Calculated properties

| Crystal | Symmetry | System | Functional | Remark | Bulk modulus K [GPa] | lab value |
|---|---|---|---|---|---|---|
| hexagonal Bi2Cr3Mn3 | P-6m2, no. 187 | - | MACE-MPA-0 (machine-learned potential) | - | 60 | - |
| B2 AlPt | - | - | GGA-PBEsol | - | 203 | - |
| tetragonal C2MoTa | P4/mmm, no. 123 | - | MACE-MPA-0 (machine-learned potential) | - | 383 | - |
| BaZn2PAs | P3m1 | - | MACE-MPA-0 (machine-learned potential) | - | 58 | - |
| monoclinic wolframite NbO4Sc | - | - | GGA-PBEsol | - | 175 | - |
| cubic CoFeMn2 | Fm-3m, no. 225 | - | GGA-PBEsol | - | 236 | - |
| trigonal InN3Sc2 | P-3m1, no. 164 | - | PW91 | - | 182 | - |
| rhombohedral GeS | R3m, no. 160 | - | GGA-PBEsol | - | 54 | GeS (alpha-SnS type, Pnma): bulk modulus 40.7 GPa |
| trigonal C2Hf3N2V | P3m1, no. 156 | - | PET-OMAD-S (machine-learned potential) | - | 236 | - |
| tetragonal Co6FeMn | P4/mmm, no. 123 | - | PET-OMat-S (machine-learned potential) | - | 92 | - |
| FeCo3B2 | Fmm2 | - | SevenNet-l3i5 (machine-learned potential) | - | 240 | - |
| orthorhombic CoFe2Ni2Pd3 | Amm2, no. 38 | - | PET-OMat-S (machine-learned potential) | - | 156 | - |
| tetragonal AlHf | P4/mmm, no. 123 | - | r²SCAN | - | 119 | - |
| orthorhombic ordered CdS0.5Te0.25Se0.25 | Amm2, no. 38 | - | SevenNet-0 (machine-learned potential) | - | 43 | - |
| monoclinic Ge4PdRuTi2 | Pm, no. 6 | - | SevenNet-0 (machine-learned potential) | - | 137 | - |
| tetragonal C2MoZr | P4/mmm, no. 123 | on the lattice of TaMoC2 | GGA-PBEsol | - | 376 | - |
| tetragonal CuLaO7Ta2 | I-4m2, no. 119 | - | SevenNet-l3i5 (machine-learned potential) | - | 114 | - |
| CsCl-type AlCo | - | - | CHGNet 0.3.0 (machine-learned potential) | - | 170 | bulk modulus 162 GPa |
| simple cubic Bi | - | - | r²SCAN | - | 52 | Bi (R-3m): bulk modulus 30 GPa |
| tetragonal ordered Ta0.5Nb0.5Ga3 | P4/mmm, no. 123 | - | GGA-PBEsol | - | 143 | - |
| hexagonal COTi2 | P-6m2, no. 187 | - | SevenNet-0 (machine-learned potential) | - | 221 | - |
| inverse perovskite Ca3OSn | - | - | GGA-PBEsol | - | 60 | - |
| bcc Nb | - | - | GGA-PBEsol | - | 184 | bulk modulus 170.3 GPa (bcc) |
| monoclinic AgIn | C2/m, no. 12 | - | PET-OMAD-S (machine-learned potential) | doubtful: it relaxed to a cell whose proportions differ from the given one's by over 8% | 70 | - |